| compound | space group | case | measured | functional | remark | result |
|---|---|---|---|---|---|---|
| rhombohedral P (phosphorus) | R-3m, #166 | under 4 GPa | P (orthorhombic A17 black phosphorus, Cmce) at ambient pressure: highest zone-centre phonon 467 cm⁻¹ (Raman) | PET-OMat-S+D3(BJ) (machine-learned potential) | without LO-TO splitting | highest optical phonon frequency at Γ 583 cm-1 |
| SrAg2Zn | R3m | - | - | MACE-MPA-0 (machine-learned potential) | - | C44 12.54 GPa; isotropic Poisson ratio (VRH) 0.316; aggregate compressional wave velocity V_P 2.927 km s⁻¹; transverse elastic wave velocity in the polycrystal 1.520 km s⁻¹; θ_D^el 173.1 K |
| cubic MgV3N | Pm-3m, #221 | - | - | SevenNet-0 (machine-learned potential) | without LO-TO splitting | highest optical phonon frequency at Γ 563 cm-1 |
| SrAuGa3 | I4mm | on the lattice of SrNiGa3 | - | DFT (r2SCAN) | - | c-axis resistivity scaling figure of merit (ρ_0λ) 16.65 10⁻¹⁶ Ω m² |
| tetragonal CaNi2As2 | I4/mmm, #139 | - | - | MS-B86bl | - | electronic DOS in a window of about ±0.2 eV centered on the Fermi energy 0.486 states/eV per atom |
| chalcopyrite magnesium silicon phosphide | - | -1.5% uniaxial deformation along [001] | unstrained MgSiP2 (I-42d): volume 20.65 Å³/atom (diffraction) | PET-MAD-S 1.6 (machine-learned potential) | - | volume per atom 20.9 Å^3/atom |
| trigonal SrMg7O8 | P3m1, #156 | - | - | rigid-ion Morse (force field) | without LO-TO splitting | highest optical phonon frequency at Γ 651 cm-1 |
| orthorhombic NbWAl | Imma, #74 | - | - | hybrid DFT (HSE06) | - | volume per atom 16.4 Å^3/atom |
| PdNO2Br6 | Cmmm | at 1.5 GPa | - | AM05 | - | theoretical E_gap 0.00 eV |
| tetragonal NbRuNiAl | I-4m2, #119 | - | - | rSCAN | doubtful: it includes the strain energy of another functional's geometry | formation energy -0.48 eV per atom |
| TiPt6Si4 | P-6m2 | - | - | DFT (PBEsol) | - | incompressibility 223 GPa |
| monoclinic Ba4FeCuO6 | C2/m, #12 | - | - | DFT (PBEsol) | - | formation energy -2.18 eV per atom |
| SnSi7 | Pmm2 | on the lattice of GeSi7 | - | M11 | - | theoretical minimum direct energy gap 4.994 eV |
| tetragonal Sr2PtH4 | I4/mmm, #139 | +1% (001) biaxial strain | - | DFT (r2SCAN) | - | minimum optical phonon frequency ω_min at the Γ point (imaginary modes negative) 80.95 cm-1 |
| orthorhombic Sr2SiO4 (strontium orthosilicate) | Fddd, #70 | - | - | DFT (PBEsol) | - | electron effective mass 0.42 mₑ |
| cubic ordered Ba0.25Sr0.75O | Pm-3m, #221 | - | - | DFT (PBEsol) | - | formation energy -2.72 eV per atom |
| hexagonal SrIn5 | P6/mmm, #191 | - | - | DFT (r2SCAN) | - | a-axis length 5.206 Å; cell parameter along the c axis 7.092 Å; density ρ 6.602 g/cm³; avg. NN distance r_NN 3.161 Å; shortest In nearest-neighbour distance 3.005 Å; longest center-to-vertex distance in the In coordination polyhedron 3.933 Å |
| cubic MgScCu4 | F-43m, #216 | -1% uniaxial deformation along [111] | - | hybrid DFT (HSE06) | - | minimum optical phonon frequency ω_min at the Γ point (imaginary modes negative) 106.6 cm-1 |
| orthorhombic TiRu3Al2 | Cmmm, #65 | - | - | r2SCAN+SOC | - | formation energy -0.80 eV per atom |
| hexagonal CuCN (copper(I) cyanide) | P6mm, #183 | - | CuCN (phase not stated): formation enthalpy 96.2 kJ/mol (298 K) | rVV10 | - | formation energy 0.24 eV per atom |
| CuAl3As2Se2 | P-4m2 | - | - | DFT (PBEsol) | - | C13 57.34 GPa; C33 100.4 GPa; C44 42.98 GPa; isotropic Poisson ratio (VRH) 0.300; aggregate compressional wave velocity V_P 5.251 km s⁻¹; transverse elastic wave velocity in the polycrystal 2.804 km s⁻¹ |
| rhombohedral InAg2Sb | R-3m, #166 | - | - | MS0 | - | electronic DOS in a window of about ±0.2 eV centered on the Fermi energy 0.356 states/eV per atom; ⟨v_F⟩ 8.891 10⁵ m/s |
| trigonal CaAu2Se2 | P-3m1, #164 | - | - | DFT (PBEsol) | without LO-TO splitting | highest optical phonon frequency at Γ 176 cm-1 |
| rhombohedral Sb | R-3m | +0.5% biaxial strain in the (11-20) plane | unstrained Sb (R-3m): volume 30.20 Å³/atom (diffraction) | DFT (PBEsol) | - | volume per atom 30.1 Å^3/atom |